Calculated properties

Q: What does HLE17 give for AuPd<sub>4</sub>Sb [R-3m]?
A: The N(E) within ~0.2 eV of E<sub>F</sub> is 0.365 states/eV per atom.

Q: What does DFT-PBEsol give for ordered Cu<sub>2</sub>HgSi<sub>0.5</sub>Ge<sub>0.5</sub>S<sub>2</sub>Se<sub>2</sub> [P1] ((010) biaxial strain, ε = -0.8%)?
A: The ΔE vs. the undeformed cell is 1.179 meV atom⁻¹ and the half-trace of the in-plane stress tensor (compression negative) is -1.064 GPa.

Task: estimate the PBE+U result for Ag<sub>4</sub>CrNi<sub>3</sub>O<sub>8</sub> [R-3m].
Answer: total magnetic moment per atom 0.4 Bohr magnetons per atom

Task: estimate the LAK result for SrCrF<sub>4</sub> [I4/mcm] (antiferromagnetic order between adjacent (101) planes).
Answer: total magnetic moment per atom 0.0 Bohr magnetons per atom

Q: What does DFT-HSE06 give for PdPt<sub>3</sub>Si<sub>4</sub> [P-1] (ε = -4.5% along [100], all other strain components zero)?
A: The theoretical E<sub>g</sub> is 0.0 eV.

Q: What does DFT-r2SCAN give for Ni<sub>7</sub>AuSn<sub>8</sub> [P-3m1]?
A: The N(E) within ~0.4 eV of E<sub>F</sub> is 0.456 states/eV per atom, the shear modulus (VRH average) is 52.66 GPa, the VRH Young's modulus is 138.0 GPa, the second-order elastic constant C<sub>11</sub> is 171.8 GPa, the second-order elastic constant C<sub>12</sub> is 104.1 GPa and the second-order elastic constant C<sub>13</sub> is 81.85 GPa.

Q: What does rMGGAC give for NiWSe<sub>4</sub> [P2/c] (remark: doubtful: the run may have ended in a false, metastable or unconverged electronic or spin state)?
A: The N(E) within ~0.4 eV of E<sub>F</sub> is 0.621 states/eV per atom.

Task: estimate the PBEsol+SOC result for Ta<sub>3</sub>Co<sub>7</sub>FeAl [P3m1].
Answer: N(E) within ~0.4 eV of E<sub>F</sub> 1.348 states/eV per atom, largest single-site spin moment (m<sub>max</sub>) 1.779 μB and maximum absolute local orbital moment 0.062 μB

Q: What does DFT-HSE06 give for Ba2Cu2Te2Se [C2/m]?
A: The enthalpy of formation is -1.3 eV atom⁻¹.

Q: What does r2SCAN+D4 give for C17H15NO4 [P1] (at 1.5 GPa)?
A: The theoretical E<sub>g</sub>^dir is 2.586 eV.

Q: What does rev-vdW-DF2 give for As<sub>7</sub>PS<sub>12</sub> [Pm] (at the lattice parameters of Sb<sub>7</sub>PS<sub>12</sub>)?
A: The directionally averaged hole effective mass (harmonic mean) is 1.637 m_0.

Task: estimate the rVV10 result for C<sub>4</sub>H<sub>7</sub>BrINS<sub>2</sub> [Cc].
Answer: V/N 14 A^3/atom
In the lab, it shows a volume of 14.56 Å³/atom (293 K, diffraction).